First-principles data

compound	space group	system	functional	volume [Å³/atom]	expt.
orthorhombic ordered Rb<sub>0.6</sub>Li<sub>0.4</sub>I	Immm	-	DFT (r2SCAN)	38.8	-
Ti2GaC	R-3m	-	r²SCAN+rVV10	13.5	-
GeO2	P-3m1	-	r²SCAN+D3(BJ)	10.9	GeO2 (P42/mnm): volume = 9.20 Å³/atom (diffraction)
rhombohedral Ba1 S3 Sn1	R-3c	-	hybrid DFT (HSE06)	25.1	-
LaCuSb	P-6m2	-	PET-MAD-S 1.6 (machine-learned potential)	24.7	-
cubic Li1 Pb1 Rh1 Zr1	F-43m	-	DFT-PBEsol	17.0	-
hexagonal Hf2 N1 S1	P6<sub>3</sub>/mmc	-	WC	14.1	-
NaLiCuPS4	I-4	+0.8% biaxial strain in the (001) plane	DFT (r2SCAN)	19.6	-